DFT results

According to PBEsol, YAuCuIn (Imm2) has an average DOS within approximately ±0.4 eV of the Fermi level of 0.380 states/eV per atom and a Γ-point frequency of the computational cell's topmost phonon branch of 177.4 1/cm. According to PBEsol, LuHfSbO6 (P312) (remark: doubtful: two programs disagree under PBEsol) has a harmonic mean of the directional hole effective masses of 2.581 m_0. At the HSE06 level, Rb2SnCl4Br2 (I4/mmm) (remark: doubtful: it includes the strain energy of another functional's geometry) shows an E_form of -1.5 eV/atom. At the PBEsol level, Cd2SnSSe2 (P3m1) shows a volume of 29 Å3/atom. At the MACE-MPA-0 (machine-learned potential) level, In2Al2PSb3 (R3m) (remark: without LO-TO splitting) shows a highest phonon wavenumber at q = 0 (without LO–TO splitting) of 376 1/cm. At the BLYP level, BaSr3Zn4In4 (Pm) shows an average DOS within approximately ±0.4 eV of the Fermi level of 0.568 states/eV per atom. At the PBE0-1/3 level, InGaN2 (R3m) (at 4 gigapascals) shows a calculated band-gap energy of 2.7 eV. Experimentally, In0.5Ga0.5N (alloy, wurtzite, P63mc) has a band gap of 1.75 eV (film, 295 K, optical absorption). According to PBEsol, AgF2 (P21/c) (-0.5% equibiaxial strain in (001)) (remark: without LO-TO splitting) has a highest phonon wavenumber at q = 0 (without LO–TO splitting) of 466 1/cm. At the HSE06 level, MgTe (Fm-3m) shows a calculated band-gap energy of 1.0 eV. In experiments on MgTe (phase not stated), the band gap is 3.5 eV (approximate value). According to r2SCAN, TbSCl (P4/nmm) has a volume of 21 Å3/atom. According to PBEsol+DMFT, Co2ZnSi (Cmmm) has a largest long-lived d-shell local moment in the paramagnetic state of 0.174 μ_B, a largest instantaneous d-electron local moment of 1.311 μ_B and a QP mass enhancement of 1.435. At the SCAN level, Sr2MgH6 (P-3m1) shows an E_form of -0.6 eV/atom. At the HSE06 level, NaAlS2 (I-4m2) shows a calculated minimum direct band gap of 4.041 eV. According to r2SCAN, Ga4PAsSb2 (Pmm2) (-1.5% axial strain in the [010] direction) has a lowest optical phonon frequency at Γ (imaginary shown as negative) of 57.48 1/cm. According to PBEsol, ZnRh2 (Fd-3m) has an average DOS within approximately ±0.2 eV of the Fermi level of 1.118 states/eV per atom, an arithmetic mean of the Voigt and Reuss shear moduli of 47.91 GPa, an E_VRH of 132.7 GPa, a single-crystal elastic constant C11 of 227.1 GPa, a single-crystal elastic constant C12 of 173.3 GPa and a single-crystal elastic constant C44 of 70.54 GPa. According to PBEsol, Hf2V3Co (R-3m) (+1% uniaxial strain along [11-20]) has a calculated band-gap energy of 0.0 eV. According to PET-OMat-S (machine-learned potential), CaRu3SnGe (P-6m2) (remark: without LO-TO splitting) has a highest phonon wavenumber at q = 0 (without LO–TO splitting) of 270 1/cm. At the HSE06 level, Cd4SSe2Te (R3m) (+2% equibiaxial strain in (10-10)) shows a calculated band-gap energy of 0.6 eV. According to r²SCAN+SOC, TiHf2 (Cmmm) has a volume of 21 Å3/atom. According to PBEsol, InPS2Se2 (P1) has an arithmetic mean of the Voigt and Reuss shear moduli of 11.69 GPa, an E_VRH of 29.41 GPa, an isotropic Poisson ratio (VRH) of 0.258, a longitudinal wave speed c_L in a polycrystal of 3.003 km s⁻¹ and a S-wave velocity of the polycrystalline material of 1.715 km s⁻¹. At the PBEsol level, CoSe (P63/mmc) (remark: doubtful: two programs disagree under PBEsol) shows a linear thermal expansion coefficient parallel to the c axis at 300 K of 6.980 ppm/K. According to r2SCAN, Mg2Pb2SnS5 (R3m) (at 1 gigapascals) (remark: without LO-TO splitting) has a highest phonon wavenumber at q = 0 (without LO–TO splitting) of 330 1/cm. According to r2SCAN, Ga8P7As (R3m) (remark: without LO-TO splitting) has a highest phonon wavenumber at q = 0 (without LO–TO splitting) of 392 1/cm. At the MACE-MPA-0+D3(BJ) (machine-learned potential) level, CuAlTe2 (I-42d) (+1.5% equibiaxial strain in (100)) shows a lowest optical phonon frequency at Γ (imaginary shown as negative) of 54.91 1/cm. According to HSE06, Y2CuAl (P4/mmm) (remark: without LO-TO splitting) has a highest phonon wavenumber at q = 0 (without LO–TO splitting) of 247 1/cm. According to HSE06, ScPtCu (I4mm) has a calculated band-gap energy of 0.0 eV. At the TM level, VNi (P4/mmm) shows an average DOS within approximately ±0.2 eV of the Fermi level of 0.934 states/eV per atom and an average Fermi velocity of 3.532 10⁵ m/s. At the r2SCAN level, Sc3Bi2Se (Immm) (with the lattice vectors of Sc3Sb2Se) shows an average DOS within approximately ±0.2 eV of the Fermi level of 0.392 states/eV per atom. According to LDA, ScZrCu4Ga2 (P-6m2) has an average DOS within approximately ±0.2 eV of the Fermi level of 0.453 states/eV per atom. At the v2-sregTM level, CoCuIn3 (P3m1) (biaxially strained by +3% in the (11-20) plane, cell otherwise fixed) shows an average DOS within approximately ±0.2 eV of the Fermi level of 0.410 states/eV per atom. At the PET-OMat-S (machine-learned potential) level, Fe2CrCSn (P4/mmm) (-3% axial strain in the [001] direction) shows a lowest optical phonon frequency at Γ (imaginary shown as negative) of 129.9 1/cm. At the RPA@r²SCAN level, Ta3Mn2 (R-3m) shows an E_form of -0.1 eV/atom.